Calculated properties

Q: What does PET-OMat-S (machine-learned potential) give for CuAuK<sub>4</sub>AsP (space group Cm, no. 8) (at 3 GPa)?
A: The mean atomic volume is 25.6 Å^3/atom.

Task: estimate the rVV10 result for Ga<sub>3</sub>Pt<sub>5</sub> (space group Pbam, no. 55).
Answer: N(E) within ~0.4 eV of E<sub>F</sub> 0.302 states/eV per atom

Task: estimate the OFR2 result for Co<sub>2</sub>La (space group Fd-3m, no. 227) (non-spin-polarized) (remark: doubtful: it includes the strain energy of another functional's geometry).
Answer: energy difference ΔE relative to the calculation started from ferromagnetic (FM) order 19.37 meV per Co atom

Q: What does HSE06 give for Ag<sub>3</sub>NaFr<sub>4</sub>S<sub>4</sub> (space group C2/m, no. 12) (at 2 GPa)?
A: The computed direct band gap is 3.006 eV.

Q: What does rev-vdW-DF2 give for TaSeS (space group R-3m, no. 166)?
A: The computed bandgap energy is 0.00 eV.
Experiment gives TaSeS (phase not stated) a band gap of 0 eV (a metal, no gap).

Q: What does PET-MAD-S 1.6 (machine-learned potential) give for In7AlAs2Sb6 (space group Pm)?
A: The G<sub>Hill</sub> is 22.72 GPa, the modulus of elasticity (Hill average) is 58.67 GPa, the isotropic Poisson ratio (VRH) is 0.291, the Vickers hardness predicted by an empirical model is 3.430 GPa, the polycrystalline longitudinal sound velocity is 3.757 km s⁻¹ and the aggregate shear-wave velocity V<sub>S</sub> is 2.039 km s⁻¹.

Q: What does PBEsol give for Fe<sub>2</sub>Ca<sub>2</sub>Ge<sub>2</sub>N (space group C2/m, no. 12)?
A: The N(E) within ~0.2 eV of E<sub>F</sub> is 0.476 states/eV per atom.

Q: What does HSE12s give for FeSr<sub>2</sub>O<sub>3</sub>H (space group Immm, no. 71) (remark: doubtful)?
A: The computed bandgap energy is 1.76 eV.

Task: estimate the PBEsol result for In<sub>3</sub>Cu (space group P6<sub>3</sub>/mmc, no. 194).
Answer: N(E) within ~0.2 eV of E<sub>F</sub> 0.380 states/eV per atom and ΔE relative to P3m1 61.33 meV atom⁻¹

Task: estimate the G0W0+BSE result for SnSi4O9 (space group C2).
Answer: E<sub>b</sub>^exc of the direct-exciton ground state 0.762 eV, lowest dipole-allowed exciton energy 4.744 eV and n at 589 nm including e–h interaction 1.893

Task: estimate the EAM (force field) result for Fe<sub>3</sub>Cu<sub>3</sub>Co<sub>2</sub> (space group Pm, no. 6).
Answer: mean atomic volume 11.7 Å^3/atom

Q: What does r2SCAN give for Mg<sub>5</sub>Pb<sub>2</sub>S<sub>4</sub>Se<sub>3</sub> (space group R3m, no. 160) (lattice fixed to that of Hg<sub>2</sub>Mg<sub>5</sub>S<sub>4</sub>Se<sub>3</sub>)?
A: The hole conductivity effective mass (directional harmonic mean) is 1.512 m_e.

Task: estimate the OFR2 result for RhSnTe (space group P21/c) (-1.5% biaxial strain in the (010) plane) (remark: doubtful: the gap is so narrow that the bands may be crossed or inverted).
Answer: computed bandgap energy 0.14 eV

Q: What does PBEsol give for CoAu<sub>2</sub>MgC (space group P4/mmm, no. 123)?
A: The softest optical mode frequency at q = 0 (negative if unstable) is -27.81 cm^-1.

Task: estimate the r2SCAN result for CuHgO (space group P2<sub>1</sub>/m, no. 11).
Answer: E<sub>form</sub> -0.34 eV atom⁻¹

Task: estimate the HSE06 result for SbP (space group C2/m) (at 2 GPa).
Answer: N(E) within ~0.2 eV of E<sub>F</sub> 0.165 states/eV per atom and mean Fermi velocity ⟨v<sub>F</sub>⟩ 14.25 10⁵ m/s

Q: What does PET-MAD-S 1.6 (machine-learned potential) give for Pt<sub>5</sub>Ir (space group C2/m, no. 12) (at 8 GPa)?
A: The mean atomic volume is 14.7 Å^3/atom.

Task: estimate the r2SCAN result for Co5Ga3 (space group Cmmm) (remark: doubtful: it includes the strain energy of another functional's geometry).
Answer: E<sub>form</sub> -0.15 eV atom⁻¹

Task: estimate the HISS result for UAu2 (space group P6/mmm) (remark: not the ground state; doubtful: it relaxed to a cell whose proportions differ from the given one's by over 8%).
Answer: softest optical mode frequency at q = 0 (negative if unstable) 72.24 cm^-1

Task: estimate the HSE06 result for RuWV<sub>6</sub> (space group P4/mmm, no. 123).
Answer: N(E) within ~0.2 eV of E<sub>F</sub> 0.679 states/eV per atom

Q: What does AM05 give for HfSiO<sub>4</sub> (space group F-43m, no. 216) (uniaxially strained by -1.2% along [110])?
A: The mean atomic volume is 23.1 Å^3/atom.
When unstrained HfSiO4 (I41/amd) is measured, the volume is 10.73 Å³/atom (diffraction).

Q: What does HSE06 give for AlGa<sub>4</sub>InN<sub>6</sub> (space group P3, no. 143) (uniaxially strained by -1.5% along [0001])?
A: The computed direct band gap is 3.054 eV and the median energy of optical transitions is 9.003 eV.

Task: estimate the r2SCAN result for H-type La<sub>2</sub>Si<sub>2</sub>O<sub>7</sub> (+1.5% axial strain along [010] at fixed cross-section).
Answer: computed direct band gap 5.330 eV

Q: What does r2SCAN give for MgNi5Sn (space group P4/mmm)?
A: The N(E) within ~0.2 eV of E<sub>F</sub> is 1.049 states/eV per atom, the G<sub>Hill</sub> is 45.96 GPa, the modulus of elasticity (Hill average) is 124.6 GPa, the elastic modulus C<sub>11</sub> is 160.2 GPa, the elastic modulus C<sub>12</sub> is 140.5 GPa and the elastic modulus C<sub>13</sub> is 120.5 GPa.

Task: estimate the HSE12s result for Pd<sub>8</sub>Mn (space group I4/mmm, no. 139) (ferromagnetic (110) planes stacked antiferromagnetically).
Answer: N(E) within ~0.4 eV of E<sub>F</sub> 0.542 states/eV per atom and largest on-site spin moment 4.529 μB

Q: What does r2SCAN give for W<sub>2</sub>NiCoP<sub>4</sub> (space group P-3m1, no. 164) (at 4.5 GPa)?
A: The a-axis length is 3.287 Å, the unit-cell parameter c is 11.09 Å, the crystallographic density D<sub>x</sub> is 9.748 g/cm^3, the average nearest-neighbour interatomic distance is 2.301 Å, the shortest Co–neighbor distance in the first coordination shell is 2.232 Å and the first-shell Co bond distance (max.) is 2.232 Å.

Task: estimate the r2SCAN result for GaFeHf<sub>4</sub> (space group P4/mcc, no. 124).
Answer: a-axis length 6.430 Å, unit-cell parameter c 5.551 Å, crystallographic density D<sub>x</sub> 12.15 g/cm^3 and average nearest-neighbour interatomic distance 2.656 Å

Task: estimate the PET-OMat-S (machine-learned potential) result for Al<sub>5</sub>PdMn<sub>4</sub> (space group P4/mmm, no. 123).
Answer: elastic modulus C<sub>44</sub> 105.8 GPa, isotropic Poisson ratio (VRH) 0.273, polycrystalline longitudinal sound velocity 6.616 km s⁻¹, aggregate shear-wave velocity V<sub>S</sub> 3.700 km s⁻¹ and elastic Debye temperature θ<sub>D</sub> 514.9 K

Task: estimate the BEEF-vdW result for C<sub>10</sub>H<sub>8</sub>N<sub>2</sub> (space group P2<sub>1</sub>/c, no. 14) (at 3 GPa).
Answer: mean atomic volume 9.5 Å^3/atom
As measured, C10H8N2 (P21/c) at ambient pressure has a volume of 10.67 Å³/atom (100 K, diffraction).

Task: estimate the WC result for In<sub>2</sub>Au<sub>5</sub> (space group Cccm, no. 66).
Answer: N(E) within ~0.4 eV of E<sub>F</sub> 0.312 states/eV per atom

Task: estimate the PBEsol result for PtCo<sub>5</sub>Mn<sub>2</sub> (space group P4mm, no. 99).
Answer: net magnetic moment μ 1.89 μB per atom

Task: estimate the r2SCAN result for AuMgBa (space group P-62m, no. 189) (uniaxially strained by +3% along [11-20]).
Answer: mean atomic volume 29.6 Å^3/atom